PET-MAD-S 1.6 (machine-learned potential) predicts that LuGaN2 (P4/mmm) has an average volume per atom of 11.6 Å³ per atom.
In experiments on Y2AlSi2 (Immm), the volume is 20.17 Å³/atom (diffraction). PET-OMAD-S (machine-learned potential) predicts that yttrium aluminum silicide (Y2AlSi2) (#71) has an average volume per atom of 19.8 Å³ per atom.
PBEsol predicts that lithium bismuth sulfide (LiBiS2) (#123) (biaxial ε∥ = +2.25%, (001) plane) has an average volume per atom of 21.9 Å³ per atom.
PBE gives MgZnO2 (Cm) an average volume per atom of 12.3 Å³ per atom.
MACE-MPA-0 (machine-learned potential) predicts that SnCdSSe (R3m) has an average volume per atom of 24.4 Å³ per atom.
When MgTiO3 (R-3) is measured, the volume is 10.26 Å³/atom (diffraction). r2SCAN predicts that magnesium titanium oxide (MgTiO3) (#160) has an average volume per atom of 11.7 Å³ per atom.
PBE predicts that titanium vanadium cobalt silicide (Ti2VCo3Si3) (#38) has an average volume per atom of 12.7 Å³ per atom.
MACE-MPA-0 (machine-learned potential) gives HfZrTi2Nb2N6 (#156) an average volume per atom of 10.8 Å³ per atom.
LDA gives lithium silver chloride (Li5AgCl6) (#12) (biaxial ε∥ = -2%, (010) plane) an average volume per atom of 15.8 Å³ per atom.
MACE-MPA-0 (machine-learned potential) gives hafnium niobium oxide (Hf3NbO8) (#115) an average volume per atom of 11.2 Å³ per atom.
PBE predicts that barium titanium tin oxide (Ba2TiSnO6) (#225) has an average volume per atom of 13.9 Å³ per atom.
PW91 predicts that magnesium cadmium zinc oxide (MgCdZn2O4) (#8) has an average volume per atom of 13.4 Å³ per atom.
PBEsol predicts that zirconium tungsten telluride (ZrWTe8) (#89) (biaxial ε∥ = -1%, (110) plane) has an average volume per atom of 28.4 Å³ per atom.
Experimentally, unstrained ZnO (P63mc) has a volume of 11.90 Å³/atom (293 K, diffraction). RPBE predicts that zinc oxide (ZnO) (#216) (under uniaxial strain of -1.5% in the [111] direction) has an average volume per atom of 12.6 Å³ per atom.
PBEsol predicts that aluminum gallium arsenide (Al2GaAs3) (#156) has an average volume per atom of 22.8 Å³ per atom.
In experiments on MnTe (Fm-3m) at ambient pressure, the volume is 26.73 Å³/atom (diffraction). PBE gives MnTe (P63/mmc) (at 4 GPa) (remark: doubtful) an average volume per atom of 20.9 Å³ per atom.
PBEsol gives niobium tungsten tin silicide (NbW2SnSi5) (#8) an average volume per atom of 14.7 Å³ per atom.
PET-MAD-S 1.6 (machine-learned potential) predicts that TiTa intermetallic (#156) has an average volume per atom of 18.0 Å³ per atom.
CHGNet 0.3.0 (machine-learned potential) gives Rb4KNaAu2O2 (#123) (biaxial ε∥ = -4.5%, (001) plane) an average volume per atom of 29.9 Å³ per atom.
rVV10 predicts that WNbS2Te2 (#156) (under uniaxial strain of -3% in the [11-20] direction) has an average volume per atom of 22.9 Å³ per atom.
PET-OMat-S+D3(BJ) (machine-learned potential) predicts that CdBeSeTe (#25) has an average volume per atom of 24.8 Å³ per atom.
PBE+U predicts that indium chromium oxide (In2CrO3) (#62) has an average volume per atom of 14.1 Å³ per atom.
MACE-MPA-0 (machine-learned potential) gives SnCdO2 (Pm) an average volume per atom of 17.4 Å³ per atom.
SevenNet-l3i5 (machine-learned potential) gives AgSn2AsBr2 (#187) an average volume per atom of 28.7 Å³ per atom.
r2SCAN predicts that Ge6SeTe5 (#8) (biaxial ε∥ = -2%, (001) plane) has an average volume per atom of 26.7 Å³ per atom.
PBE predicts that Ge3C (#160) (pressure: 8 GPa) has an average volume per atom of 16.4 Å³ per atom.
MACE-MPA-0 (machine-learned potential) gives Mo3Fe3Sn2 intermetallic (#38) (under uniaxial strain of -1.2% in the [001] direction) an average volume per atom of 15.5 Å³ per atom.
LAK predicts that titanium tin oxide (TiSn3O8) (#121) has an average volume per atom of 11.2 Å³ per atom.
Experiment gives unstrained Co3S4 (Fd-3m) a volume of 14.84 Å³/atom (diffraction). PBE predicts that Co3S4 (Fd-3m) (+1% biaxial strain in the (001) plane) has an average volume per atom of 14.5 Å³ per atom.
PBEsol predicts that La3C2I (#164) has an average volume per atom of 24.3 Å³ per atom.
PBEsol gives Sn2Si4C5Ge (Pm) (+2.4% uniaxial strain along [100]) an average volume per atom of 13.3 Å³ per atom.
MACE-MPA-0 (machine-learned potential) predicts that sodium tantalum niobium oxide (Na2TaNbO6) (#225) (under uniaxial strain of +2% in the [110] direction) has an average volume per atom of 12.9 Å³ per atom.